Computed values

SiCCl2F6 in P-42m, #111 by r2SCAN+rVV10 => ρ 2.11 g cm⁻³, formation energy ΔE_cp relative to the most competing phases 25 meV/atom, cohesive energy 4.31 eV/atom
La2Pt3Sn3 in P63/mcm, #193, without spin polarization by DFT-r2SCAN => volume 25.7 Å3/atom
AgAuF6 in P42/mcm, #132 by r2SCAN+rVV10 => magnetization M 0.00 μB/atom
HfPt5Zn2 in I4/mmm by DFT-r2SCAN => ΔH_f -0.86 eV/atom
NaY3Zn2Bi4 in P63/mmc, #194 by DFT-r2SCAN => ρ 7.53 g cm⁻³, formation energy ΔE_cp relative to the most competing phases 67 meV/atom, cohesive energy 3.25 eV/atom, electronic DOS g(E_F) 0.13 per eV per atom
Zn2CoMnO4 in Pc, #7 by r2SCAN+U+rVV10 => magnetization M 0.00 μB/atom
FeCo in Fd-3m, #227 by DFT-r2SCAN => maximum local magnetic moment 2.86 μ_B, saturation magnetization 2.40 T, unsigned degree of spin polarisation at E_F 59 %, energy gain of the FM state over the most stable alternative spin configuration 269 meV per magnetic atom [measured: Fe0.5Co0.5 (B2, Pm-3m): ordered moment 3 μB (for Fe, ordered alloy, approximate value, polarised neutron diffraction); FeCo (phase not stated): saturation magnetisation 2.4 T (Permendur, nominal 50% Co 50% Fe)]
AgBa2InO4 in P4/mmm, #123 by r2SCAN+rVV10 => ρ 6.35 g cm⁻³, formation energy ΔE_cp relative to the most competing phases 28 meV/atom, cohesive energy 4.81 eV/atom
lanthanum titanium trioxide in R-3c, #167, double counting: following, kelvin: 600 by PBEsol+DMFT at 600 K, paramagnetic => E_g (DMFT, paramagnetic) 0.0 eV, m*/m_band (DMFT) 2.6, DMFT Sommerfeld coefficient C_el/T per formula unit 19.4 mJ/(mol K²), maximum persistent local moment μ_loc (one Cartesian component, paramagnetic DMFT) 0.6 μ_B, largest DMFT instantaneous local moment m_inst along the spin quantisation axis 1.34 μ_B [measured: LaTiO3 (perovskite): band gap 0.2 eV (Mott insulator)]
cesium iodate in R3m, #160 by DFT-r2SCAN => volume 20.6 Å3/atom [measured: volume 20.37 Å³/atom (296 K, diffraction)]
Hf2TiO6 in Pca21, #29, without spin polarization by DFT-HSE06 => volume 10.5 Å3/atom
KHg2In in Fm-3m by DFT-r2SCAN => ρ 8.19 g cm⁻³, formation energy ΔE_cp relative to the most competing phases 84 meV/atom, cohesive energy 1.22 eV/atom, electronic DOS g(E_F) 0.46 per eV per atom
NbFeCo4Al2 in P4/mmm, #123 by DFT-r2SCAN => calculated VBM–CBM gap 0.00 eV
Hf2Ni2Hg in Cmmm, #65 by DFT-r2SCAN => bulk modulus B_0 125 GPa
NaFe2O4 in I-4, #82 by r2SCAN+U => maximum local magnetic moment 3.67 μ_B, saturation magnetization 0.12 T, energy gain of the FM state over the most stable alternative spin configuration -182.3 meV per magnetic atom
BaInGa in P63mc by DFT-r2SCAN => ρ 5.85 g cm⁻³, formation energy ΔE_cp relative to the most competing phases 75 meV/atom, cohesive energy 2.97 eV/atom, electronic DOS g(E_F) 0.05 per eV per atom
RbBeNbO4 in I-4, #82 by DFT-HSE06 => calculated VBM–CBM gap 5.77 eV
K5NaO2Br2 in Amm2, #38 by r2SCAN+rVV10 => volume 25.8 Å3/atom
TiBAsO6 in C2, #5 by DFT-HSE06 => calculated VBM–CBM gap 4.60 eV
Mg5Tl in R3 by DFT-r2SCAN => volume 23.5 Å3/atom
LaCo2As2 in I4/mmm, #139, u: 6.6, double counting: fixed, kelvin: 600 by PBEsol+DMFT at 600 K with U = 6.6 eV and a fixed double counting, paramagnetic => E_g (DMFT, paramagnetic) 0.0 eV, m*/m_band (DMFT) 1.8, DMFT Sommerfeld coefficient C_el/T per formula unit 42.7 mJ/(mol K²), maximum persistent local moment μ_loc (one Cartesian component, paramagnetic DMFT) 0.5 μ_B, largest DMFT instantaneous local moment m_inst along the spin quantisation axis 1.44 μ_B
CsCr2F5 in P-62m, #189 by r2SCAN+U => ρ 3.96 g cm⁻³, formation energy ΔE_cp relative to the most competing phases 141 meV/atom
Cs3Au3Sb2 in Cmme, #67 by DFT-r2SCAN => volume 40.3 Å3/atom
LiAg3O2 in Ibam by r2SCAN+rVV10 => bulk modulus B_0 86 GPa
CaPd3P2 in P-3m1, #164 by DFT-r2SCAN => magnetization M 0.00 μB/atom
CsCaRu4As4 in P4/mmm, #123 by r2SCAN+rVV10 => magnetization M 0.00 μB/atom
TiOsP in Pnma by r2SCAN+rVV10 => magnetization M 0.00 μB/atom
CsRuO3 in Pbcm by DFT-r2SCAN => magnetization M 0.60 μB/atom
Ti2CrSi6 in P2221, no spin by DFT-r2SCAN => ΔH_f -0.39 eV/atom
LiAgF4 in P21/c by DFT-r2SCAN => magnetization M 0.00 μB/atom
Ca2CrO3 in Immm by DFT-r2SCAN => maximum local magnetic moment 2.59 μ_B, saturation magnetization 0.00 T, energy gain of the FM state over the most stable alternative spin configuration -354 meV per magnetic atom
thiogallate-type cadmium thioaluminate by DFT-r2SCAN => volume 22.8 Å3/atom [measured: volume 22.82 Å³/atom (diffraction)]